α-Dy2S3 | vdW-DF-cx | lattice constant a: 7.206 Å | lattice constant b: 3.849 Å | lattice constant c: 15.012 Å [measured: a = 10.624, b = 3.866, c = 10.444 Å (X-ray diffraction, on the paper's own axes)]